{"formula": "CdNi2TeO6", "sg": "R3", "xc": "r2SCAN+U", "mean atomic volume [Å3/atom]": 11.3}
{"formula": "Dy₅Mn₂O₁₂", "sg": "C2/m, monoclinic", "xc": "r2SCAN+U", "mean atomic volume [Å3/atom]": 12.6}
{"formula": "MgNb₂O₆", "sg": "C2/m, monoclinic", "lab value": "MgNb2O6 (Pbcn): volume = 11.31 Å³/atom (diffraction)", "xc": "DFT (r2SCAN)", "mean atomic volume [Å3/atom]": 12.4}
{"formula": "LaPtAl₁₁", "sg": "C2/m, monoclinic", "xc": "DFT (r2SCAN)", "mean atomic volume [Å3/atom]": 17.3}
{"formula": "AgCu₂NbSe₄", "sg": "P4̄2m, tetragonal", "xc": "r2SCAN+rVV10", "mean atomic volume [Å3/atom]": 24.1}
{"formula": "Cs2LiTaSe4", "sg": "Fddd", "xc": "r2SCAN+rVV10", "mean atomic volume [Å3/atom]": 34.6}
{"formula": "Ba₂SrIn₂Sb₄", "sg": "C2/m, monoclinic", "xc": "r2SCAN+rVV10", "mean atomic volume [Å3/atom]": 35.1}
{"formula": "CsGdNiO3", "sg": "Cmcm", "xc": "r2SCAN+U", "mean atomic volume [Å3/atom]": 18.4}
{"formula": "Ba₆MgAl", "sg": "I4/mmm, tetragonal", "xc": "DFT (r2SCAN)", "mean atomic volume [Å3/atom]": 52.9}
{"formula": "Sc₂Pd₃", "sg": "Cmcm, orthorhombic", "xc": "DFT (r2SCAN)", "mean atomic volume [Å3/atom]": 17.1}
{"formula": "Rb2TlLaCl6", "sg": "P21/c", "xc": "r2SCAN+rVV10", "mean atomic volume [Å3/atom]": 33.9}
{"formula": "ScMg₄Au₅", "sg": "P4/mmm, tetragonal", "xc": "DFT (r2SCAN)", "mean atomic volume [Å3/atom]": 17.9}
{"formula": "Ba₃Eu₂Si₂N₆", "sg": "C2/c, monoclinic", "xc": "DFT (r2SCAN)", "mean atomic volume [Å3/atom]": 17.8}
{"formula": "BeGa₂Te₄", "sg": "I4̄, tetragonal", "xc": "r2SCAN+rVV10", "mean atomic volume [Å3/atom]": 28.3}
{"formula": "Li4Cu3Cr3Sb2O16", "sg": "Cm", "xc": "r2SCAN+U", "mean atomic volume [Å3/atom]": 10.0}
{"formula": "LaCeSbBr₂", "sg": "P3m1, trigonal", "xc": "r2SCAN+rVV10", "mean atomic volume [Å3/atom]": 34.3}
{"formula": "SrRh2Sb2", "sg": "P4/nmm", "xc": "DFT (r2SCAN)", "mean atomic volume [Å3/atom]": 22.1}
{"formula": "In6I5Br", "sg": "C2/m", "xc": "r2SCAN+rVV10", "mean atomic volume [Å3/atom]": 38.0}
{"formula": "CaPd2Ga", "sg": "P63/mmc", "xc": "DFT (r2SCAN)", "mean atomic volume [Å3/atom]": 19.3}
{"formula": "NbS₂", "sg": "P1, triclinic", "xc": "r2SCAN+rVV10", "mean atomic volume [Å3/atom]": 19.9}
{"formula": "SrSF", "sg": "C2/m, monoclinic", "xc": "DFT (r2SCAN)", "mean atomic volume [Å3/atom]": 19.6}
{"formula": "Zr4AlN2", "sg": "Cmcm", "xc": "DFT (r2SCAN)", "mean atomic volume [Å3/atom]": 15.8}
{"formula": "Ca₃AgSn₂", "sg": "Pnma, orthorhombic", "xc": "DFT (r2SCAN)", "mean atomic volume [Å3/atom]": 28.5}
{"formula": "LiSrCuF₆", "sg": "P312, trigonal", "xc": "DFT (r2SCAN)", "mean atomic volume [Å3/atom]": 13.1}